Calculated properties

Calculations on tin antimonide in P6/mmm (2 + 2 superlattice) with TPSS yield a density of states within about 0.4 eV of the Fermi level of 0.559 states/eV per atom. With PBEsol, we obtain for ordered Sn$_{0.25}$Ge$_{0.75}$Te in Cm a mean distance from Te to its 6 nearest neighbours of 3.022 Å. Calculations on ordered Na$_{0.5}$Li$_{0.5}$Cl$_{0.5}$I$_{0.5}$ in R3m with PBE yield a lattice constant a of 4.157 Å, a lattice constant c of 20.43 Å, a density of 3.132 g/cm³, a mean distance to the nearest neighbour of 2.854 Å and a mean distance from Na to its 6 nearest neighbours of 3.028 Å. Calculations on Pb2Sn2Se2TeS in P4/mmm (2 + 2 superlattice) with PBEsol yield a volume of 28.1 Å³ per atom. Calculations on intermetallic NiIr in P4/mmm (1 + 1 superlattice) with PBE yield a density of states within about 0.4 eV of the Fermi level of 1.421 states/eV per atom, a Drude plasma energy (mean over directions) of 7.147 eV, a Drude plasma energy (in the basal plane) of 7.387 eV, a Drude plasma energy (along c) of 6.641 eV, a resistivity times mean free path, ρλ (mean over directions) of 4.790 10⁻¹⁶ Ω m² and a resistivity times mean free path, ρλ (in the basal plane) of 4.622 10⁻¹⁶ Ω m². Calculations on a 2D slab of InBiPBr (two layers, turned 180°, Bi over Br) with r2SCAN+D3(BJ) (remark: doubtful) yield a density of states within about 0.2 eV of the Fermi level of 0.199 states/eV per atom. Calculations on ordered Mg$_{0.5}$Cd$_{0.5}$Se$_{0.5}$S$_{0.5}$ in Pc (2 + 2 superlattice) with revPBE yield a mean electron mass of 0.18 electron masses. Calculations on ordered YNbN$_{2}$Se$_{0.5}$S$_{0.5}$ in P3m1 (2 + 2 superlattice) with PBEsol yield a calculated band gap of 0.00 eV. Calculations on TaPbS$_{2}$ (tantalum lead sulfide) in P6$_{3}$/mmc with SCAN yield a calculated band gap of 0.00 eV. In experiments on TaPbS2 (P63/mmc), the band gap is 0 eV (a metal, no gap). With LDA (VWN), we obtain for ScInN2 in P3m1 (1 + 1 superlattice) (remark: doubtful) a hole mass (harmonic mean over directions) of 0.609 m_e. With MACE-MPA-0 (machine-learned potential), we obtain for intermetallic ZrAlFe$_{4}$ in F-43m (1 + 1 superlattice) a volume of 13.5 Å³ per atom. With optB88-vdW, we obtain for WSeS in P-6m2 (4 + 4 superlattice) a mean electron mass of 0.68 electron masses. With MACE-MPA-0 (machine-learned potential), we obtain for ordered Ta$_{0.5}$Nb$_{0.5}$W$_{2}$ in Cmmm (1 + 1 superlattice) a bulk modulus of 320 GPa. Calculations on HfZrCN in P3m1 (3 + 3 superlattice) with WC yield a density of states within about 0.4 eV of the Fermi level of 0.245 states/eV per atom. With PBE+D3(BJ), we obtain for a 2D slab of indium monosulfide (two layers, parallel, S over S) a binding energy of the two layers of 0.179 J/m². With PBE+D3(BJ), we obtain for a 2D slab of zirconium(IV) sulfide (two layers, turned 180°, S over S) an electron affinity of 5.44 eV. With PBE+D3(BJ), we obtain for PtPdTe$_{2}$SeS in Pm (1 + 1 superlattice) an energy of formation of -0.36 eV per atom. Calculations on MoReS$_{2}$TeSe in Pm (1 + 1 superlattice) with r2SCAN yield a density of states within about 0.4 eV of the Fermi level of 0.405 states/eV per atom. With PBE+D3(BJ), we obtain for ordered CsNaTe$_{0.5}$S$_{0.5}$ in P4mm (1 + 1 superlattice) a transverse speed of sound in a polycrystal of 1.596 km/s and an elastic Debye temperature of 163.4 K. Calculations on Rb2Au6P2IBr in P3m1 (1 + 1 superlattice) with SevenNet-l3i5 (machine-learned potential) yield a shear modulus (Hill average) of 5.43 GPa, a Young's modulus (Hill average) of 14.11 GPa, an elastic constant C11 of 22.73 GPa, an elastic constant C12 of 10.01 GPa, an elastic constant C13 of 7.09 GPa and an elastic constant C33 of 14.63 GPa. Calculations on ordered Al$_{0.5}$Ga$_{0.5}$Sb in P3m1 with PBE yield a volume of 30.1 Å³ per atom. With LDA+U, we obtain for a sheet of CoO2 (two layers, parallel, O over Co) a largest spin moment on one atom of 1.075 μB and a binding energy of the two layers of 0.154 J/m². Calculations on KLaHfTiO$_{6}$ in Pmm2 (2 + 2 superlattice) with PBEsol yield a volume of 12.8 Å³ per atom. Calculations on ordered ThPSe$_{0.5}$S$_{0.5}$ in P2$_{1}$/m (2 + 2 superlattice) with r2SCAN (remark: doubtful: the cells may differ in a second way, such as a distortion that only some of them made, so their differences needn't come from the stated change) yield a density of states within about 0.4 eV of the Fermi level of 0.220 states/eV per atom. With PET-OMat-S (machine-learned potential), we obtain for Hf2AlAsTe2 in P-4m2 an energy of formation of -0.69 eV per atom. Calculations on intermetallic PdIr in P-3m1 (4 + 4 superlattice) with MS2 yield a density of states within about 0.4 eV of the Fermi level of 1.508 states/eV per atom. Calculations on TiTa$_{2}$VC$_{2}$ (titanium tantalum vanadium carbide) in Pm with SCAN yield a density of states within about 0.4 eV of the Fermi level of 0.430 states/eV per atom. Calculations on TaWN (tantalum tungsten nitride) in R-3m (4 + 4 superlattice) with PBEsol yield a volume of 12.6 Å³ per atom. With EAM (force field), we obtain for Ta4MoWCo2 in P4/mmm (1 + 1 superlattice) a bulk modulus of 166 GPa. Calculations on a 2D slab of SbGaSe$_{2}$S with HSEsol (remark: doubtful) yield an electron affinity of 4.70 eV. With PBE, we obtain for ordered GaAlSe$_{1.5}$S$_{1.5}$ in P1 (1 + 1 superlattice) a mean electron mass of 0.24 electron masses. With SevenNet-l3i5 (machine-learned potential), we obtain for ordered ZnAl$_{0.5}$In$_{0.5}$PS in R3m (2 + 2 superlattice) a volume of 22.1 Å³ per atom.